First-principles data

PbSrAsSbO₆ in F4̄3m; PBEsol (remark: doubtful: the gap is so narrow that the bands may be inverted); hole eff. mass (directional harmonic avg.) 0.584 m₀
Be₂BO₃H in R3̄c, biaxial ε_∥ = +3%, (0001) plane; r2SCAN+rVV10; hole eff. mass (directional harmonic avg.) 1.513 m₀; elastic strain energy 20.64 meV per atom; mean in-plane stress σ_∥ (positive = tensile) 11.57 GPa
As2SO2 in C2, +4.5% biaxial strain in the (001) plane, other dimensions held; r2SCAN+D3(BJ); hole eff. mass (directional harmonic avg.) 1.110 m₀; elastic strain energy 17.32 meV per atom; mean in-plane stress σ_∥ (positive = tensile) 3.057 GPa
BaSrHgP₂ (barium strontium mercury phosphide) in Cmc2₁; LDA; hole eff. mass (directional harmonic avg.) 0.245 m₀
InGa₂Al₃Sb₆ (indium gallium aluminum antimonide) in R3; r2SCAN; hole eff. mass (directional harmonic avg.) 0.138 m₀; shear modulus (VRH average) 30.81 GPa; aggregate Young's modulus Y (VRH) 77.35 GPa; elastic stiffness c11 98.46 GPa; elastic stiffness c12 35.24 GPa
CuAgCrO₄ (copper silver chromium oxide) in I4̄; vdW-DF2 (remark: doubtful); hole eff. mass (directional harmonic avg.) 1.430 m₀
Rb₂ZnH₄ (rubidium zinc hydride) in I4/mmm; PBEsol (remark: doubtful); hole eff. mass (directional harmonic avg.) 0.501 m₀
C7H11NO5 in P-1, -2% uniaxial strain along [010]; rVV10 (remark: doubtful); hole eff. mass (directional harmonic avg.) 5.801 m₀
K₂HgSiTe₄ in I4̄2m, uniaxial ε_[001] = +1.5%, ε_⊥ = 0; MVS (remark: doubtful); hole eff. mass (directional harmonic avg.) 0.795 m₀
MgZn₄STe₄ in I4̄m2, [110] axis strained uniaxially by +3%; r2SCAN; hole eff. mass (directional harmonic avg.) 0.304 m₀; elastic strain energy 3.254 meV per atom; tension-positive uniaxial stress 1.332 GPa
GaAlB2As4 in P1; PBEsol; hole eff. mass (directional harmonic avg.) 0.193 m₀; E − E(Amm2 ordering) 19.53 meV per atom
ScAgSe2 in P-3m1, +2.25% biaxial strain in the (10-10) plane; mBJ; hole eff. mass (directional harmonic avg.) 0.352 m₀
BaHfBi₂O₈ (barium hafnium bismuth oxide) in C2/m; LDA (remark: doubtful); hole eff. mass (directional harmonic avg.) 4.279 m₀
Pb₂MgSn₃S₆ (lead magnesium tin sulfide) in C2/m; PBEsol (remark: doubtful: the gap is so narrow that the bands may be inverted); hole eff. mass (directional harmonic avg.) 0.147 m₀
ZrS₃ (zirconium trisulfide) in Cmcm, [001] axis strained uniaxially by +1%; rev-vdW-DF2 (remark: doubtful); hole eff. mass (directional harmonic avg.) 2.053 m₀ [measured: unstrained ZrS3 (P21/m): hole mass = 0.49 m_e (along a, nano-ARPES)]
Ba₄SnCl₁₀ (barium tin chloride) in I4/m; PBEsol; hole eff. mass (directional harmonic avg.) 2.170 m₀